Na3HoCl6 (P21/c): calculated and measured properties

Volume
- calculated, PET-OMat-S (machine-learned potential): 26.02 Å³/atom
- calculated, PBEsol: 24.62 Å³/atom
- calculated, r2SCAN+rVV10: 24 Å³/atom
- calculated, PET-OMat-S+D3(BJ) (machine-learned potential): 24.29 Å³/atom
- lab: 25.39 Å³/atom (293 K, diffraction)